Calculated properties

O6TiWYb (P4mm) by GGA-PBEsol => cell volume per atom 12.6 Å³ per atom
Fe3CoB2 (Fmm2) by r²SCAN => mean density of states in a window of roughly ±0.2 eV centred on E_F 0.532 states/eV per atom, spin polarisation near the Fermi level -57.95 %, largest single-site spin moment (m_max) 2.497 Bohr magnetons
AsPTa2 (Imm2) by GGA-PBEsol (remark: doubtful: the k-mesh, or the interpolation on it, may be too coarse) => mean density of states in a window of roughly ±0.2 eV centred on E_F 0.135 states/eV per atom
Al10MoW (P312) by optB88-vdW (remark: doubtful: it includes the strain energy of another functional's geometry) => E_form -0.19 eV per atom
Co2RhRu (P3m1), biaxially strained by -1.5% in the (0001) plane by GGA-PBEsol => mean density of states in a window of roughly ±0.2 eV centred on E_F 1.037 states/eV per atom, mean magnitude of the group velocity on the Fermi surface 3.727 10⁵ m/s, spin polarisation near the Fermi level -5.71 %, largest single-site spin moment (m_max) 1.667 Bohr magnetons, strain-induced change in total energy 9.959 meV/atom, average in-plane stress (σ_xx + σ_yy)/2 (tensile > 0) -9.006 GPa
LiSiNO (Pca21), -3.6% uniaxial strain along [010] by vdW-DF-C09 => cell volume per atom 9.7 Å³ per atom
NaSn2As2 (R-3m), -1.2% uniaxial strain along [1-100] by GGA-PBEsol => mean density of states in a window of roughly ±0.2 eV centred on E_F 0.307 states/eV per atom, strain-induced change in total energy 0.795 meV/atom, uniaxial stress σ (positive in tension) -0.818 GPa
NiCrO4 (nickel chromate) (Cmcm), +1.6% biaxial strain parallel to (001), zero out-of-plane strain by MACE-MPA-0 (machine-learned potential) => strain-induced change in total energy 3.838 meV/atom, average in-plane stress (σ_xx + σ_yy)/2 (tensile > 0) 3.065 GPa
GaN6Y5 (P-6m2) by DFT-LDA => computed direct band gap 1.052 eV
zinc-blende GeSi, 6 GPa by Tersoff (force field) (remark: without LO-TO splitting) => highest optical phonon frequency at Γ 483 cm^-1 [experiment: Si0.5Ge0.5 (diamond-type random alloy, Fd-3m): highest zone-centre phonon 490 cm⁻¹ (film, 300 K, Raman scattering)]
AgAl6Co (P-6m2) by RPBE => mean density of states in a window of roughly ±0.2 eV centred on E_F 0.501 states/eV per atom
SrSnO3 (strontium stannate) (Pm-3m), in the unit cell of SrTiO3 by DFT-LDA => incompressibility 307 GPa
rutile stannic oxide by GGA-PBE => incompressibility 176 GPa [experiment: bulk modulus 218 GPa (rutile, K' fixed at 7)]
HfGe2Si3N8 (Pm) by GGA-PBEsol (remark: without LO-TO splitting) => highest optical phonon frequency at Γ 1054 cm^-1
KTiPCl (R3m), -4.5% uniaxial strain along [0001] by GGA-PBEsol => net spin moment 0.25 μB/atom
Co4TaV (F-43m), in the unit cell of TaNbCo4 by GGA-PBEsol (remark: doubtful) => largest single-site spin moment (m_max) 0.394 Bohr magnetons